First-principles data

1. HfSb2(100) (space group P4/nmm, no. 129): r²SCAN+rVV10 γ_surf 0.91 J m⁻²
2. PdTeCl2 (space group P-1, no. 2): AMSET (on HSE06's bands) photodiode electron mobility μn 27.0 cm²/Vs, μh (photodiode) 4.9 cm²/Vs
3. InZnAsTe(01-15) (space group R3m, no. 160): r²SCAN+rVV10 (remark: may be polar) γ_surf 0.75 J m⁻²
4. Sr2Zn3P2O14Te2(11-1) (space group P21/c, no. 14): r²SCAN γ_surf 0.86 J m⁻²
5. Sn2CuCoSc2 (space group P3m1, no. 156): GGA-PBEsol total magnetic moment per atom 0.00 μ_B/atom
6. MgPt3O6 (space group Cmmm): r²SCAN+U density 10.46 g/cm³, decomposition energy (negative if stable) -42 meV per atom
7. LiNd2OsO6 (space group P21/c): r²SCAN+DMFT at 600 K with no U on the anions threshold energy hν for an absorption coefficient of 5 per μm (insulator, DMFT) 0.9 eV, solar absorptance αs of the 200 nm insulating film (DMFT) 34 %, absorption coefficient at a wavelength of 633 nm from dynamical mean-field theory 0.3 per μm, reflectance at a wavelength of 633 nm from dynamical mean-field theory 15 %
8. Mo4Ta(120) (space group I4/m, no. 87): r²SCAN γ_surf 3.25 J m⁻²
9. β-NaFeO2-type InLiS2: HSE calculated smallest direct gap 3.36 eV [lab value: band gap 3.56 eV (295 K, optical transmittance)]
10. Pt2NdB (space group P6222, no. 180): r²SCAN formation enthalpy -1.03 eV per atom
11. PdPbF4 (space group I4/mcm, no. 140): the Bethe-Salpeter equation for an X-ray absorption spectrum (on r²SCAN's bands) σ_abs at the first F K-edge XAS peak (BSE) 1.13 Mb
12. AlYBa2Te5 (space group Cmc21, no. 36): r²SCAN formation enthalpy -1.61 eV per atom
13. Al4CdP4Se (space group Cm, no. 8): r²SCANh, of the electrons alone, at long wavelengths birefringence magnitude 0.067, optical refractive index 2.638
14. InPrRa2Te5 (space group Cmc21, no. 36), carriers: both: HSE06 with spin-orbit coupling where it matters, averaged at 300 K (remark: without spin-orbit coupling) average effective mass of holes with the HSE06 hybrid functional 0.66 m0
15. Mo3MgS4 (space group P-1, no. 2): r²SCAN+rVV10 shear modulus μ 52 GPa, Young's modulus E 133 GPa
16. AlTi4C3 (space group P63/mmc, no. 194): r²SCAN, harmonic highest phonon frequency calculated with r2SCAN 725 cm⁻¹, r2SCAN frequency of the softest cell-doubling mode (imaginary shown as negative) 39 cm⁻¹, ratio of upper to lower edge energy of the lowest-energy phonon gap with the r2SCAN meta-GGA (taken as 1 if gapless) 1.03, volumetric heat capacity at 298 K in the harmonic approximation (r2SCAN) 2.492 MJ/(m³·K)
17. Pb6LaSr (space group P4/mmm, no. 123): r²SCAN cell volume per atom 30.7 Å³ per atom
18. Ga4As3P (space group P-43m): r²SCAN+rVV10 maximum directional lattice thermal conductivity at 300 K from the Boltzmann transport equation with r2SCAN 39.43 W/m·K
19. Au2TeS (space group Cm): Boltzmann equation in r²SCAN+rVV10 (remark: without scattering by electrons) κL,max/κL,min at 300 K (r2SCAN, BTE) 5.99, worst-direction phonon thermal conductivity kph at 300 K (Boltzmann transport, r2SCAN) 1.55 W/m·K, orientation-averaged phonon thermal conductivity at 300 K from r²SCAN Boltzmann transport calculations 5.27 W/m·K
20. ScNb3C4 (space group Cmmm): r²SCAN, for the best-conducting or the mean polarisation (remark: above a zero of ε1 at 1.59 eV that is too damped to count) lowest plasmon energy ħω_p (highest-conductivity or averaged polarization) 22.42 eV
21. MgGeAs2 (space group I-42d, no. 122), temperature: 300, mass of: Mg, mass: 112.4: Boltzmann equation in r²SCAN+rVV10, with Mg's mass set to 112.4 directionally averaged κL at 300 K from the r2SCAN phonon BTE with one element's mass altered 9.93 W/m·K, lattice thermal conductivity along the most conductive direction at 300 K (BTE, r2SCAN, atomic mass of one element changed) 10.10 W/m·K, minimum over directions of the lattice thermal conductivity κl at 300 K from r2SCAN Boltzmann transport with mass substitution on one element 9.85 W/m·K, r2SCAN-BTE phonon thermal conductivity anisotropy factor (highest/lowest direction) at 300 K after changing the atomic mass of one element 1.03, mean phonon thermal conductivity of the isotopically pure crystal at 300 K from the Boltzmann transport equation in r2SCAN, with the mass of one element altered 10.30 W/m·K, mean phonon Γ/ω at 300 K (r2SCAN BTE, atomic mass of one species altered) 0.85 %
22. Y2ZnS4 (space group Pnma): G₀W₀@r²SCAN, before the exciton calculated G₀W₀ quasiparticle gap (excitonic effects neglected) 3.98 eV
23. TiNiTeO6 (space group P-31c, no. 163): Boltzmann equation in the hybrid HSE06 fractional contribution of the wave-like channel to κph at T = 300 K (BTE, HSE06 force constants) 5.98 %, mean ratio of phonon linewidth to phonon frequency at 300 K from the Boltzmann equation with HSE06 force constants 2.11 %
24. SnZnNa2O4 (space group P2/m, no. 10): r²SCAN formation enthalpy -1.82 eV per atom